Computed values

Sr$_2$CdP$_2$ in No. 36; HSE06; volume 27.1 Å^3/atom
Mn(NH$_3$)O in No. 11; r²SCAN+rVV10; crystallographic density D$_x$ 2.74 g/cm^3; cohesive energy E$_c$ 3.83 eV per atom
Tl3CrCl5 in I4/mcm; r²SCAN+U+rVV10; crystallographic density D$_x$ 5.62 g/cm^3; energy relative to competing phases 96 meV/atom
KNiBrCl$_2$ in No. 123; r²SCAN+U+rVV10; net magnetization 0.00 μB/atom
Sc$_2$Pt$_2$Al in No. 127; r2SCAN; volume 18.2 Å^3/atom
CaMn$_2$Sb$_2$ in No. 164; r²SCAN+rVV10; formation energy from the elements -0.62 eV per atom
Cs$_2$NaHoS$_3$ in No. 12; r2SCAN; formation energy from the elements -1.67 eV per atom
EuYbPCl in R-3m; r2SCAN; crystallographic density D$_x$ 6.45 g/cm^3; energy relative to competing phases 15 meV/atom; cohesive energy E$_c$ 4.14 eV per atom; DOS at E$_F$ 0.57 per eV per atom
Co8NaS8 in Fm-3m; r2SCAN; crystallographic density D$_x$ 4.05 g/cm^3; energy relative to competing phases 91 meV/atom; cohesive energy E$_c$ 4.15 eV per atom
RaIBr in No. 189; HSE06; theoretical smallest direct band-gap energy E$_g$,dir 4.58 eV
Cs$_3$Bi$_3$O$_8$ in No. 164; r²SCAN+D3; theoretical smallest direct band-gap energy E$_g$,dir 1.48 eV
Ni$_3$Se$_2$S in No. 194; r2SCAN; theoretical VBM–CBM gap 0.38 eV
KNi2F6 in I-4m2; HSE06; net magnetization 0.00 μB/atom
HgRb2GeO4 in I-4; HSE06 with spin-orbit coupling; theoretical VBM–CBM gap 3.01 eV
Gd$_2$AuGe$_6$ in No. 12; r2SCAN; formation energy from the elements -0.49 eV per atom
Cs$_3$Ag$_3$P$_2$ in No. 166, start: HSE06; G0W0 from HSE06; smallest direct quasiparticle gap from G0W0 on top of HSE06 2.54 eV; excess of the smallest direct quasiparticle bandgap over the fundamental one in one-shot GW from HSE06 0.00 eV
CuP$_2$ in No. 14; HSE06; theoretical smallest direct band-gap energy E$_g$,dir 1.54 eV
SrMoN$_2$ in No. 194; PBE; net magnetization 0.00 μB/atom
YBO3 in P6322; r2SCAN; volume 12.0 Å^3/atom; vs observed: YBO3 (Cmcm): volume = 10.89 Å³/atom (diffraction)
CoSbS in No. 198, spin-unpolarized; r2SCAN; theoretical VBM–CBM gap 0.81 eV; vs observed: CoSbS (phase not stated): band gap = 0.69 eV (from high-temperature resistivity, resistivity Arrhenius fit)
Gd$_4$Si$_2$Bi in No. 122; r2SCAN; crystallographic density D$_x$ 7.93 g/cm^3; energy relative to competing phases 60 meV/atom; cohesive energy E$_c$ 4.77 eV per atom; DOS at E$_F$ 0.47 per eV per atom
BaCu$_2$GeS$_4$ in No. 121; r2SCAN; net magnetization 0.00 μB/atom
B2 LiTl; r2SCAN; net magnetization 0.00 μB/atom
RbBa$_2$CuC$_6$ in No. 187; HSE06; theoretical VBM–CBM gap 3.47 eV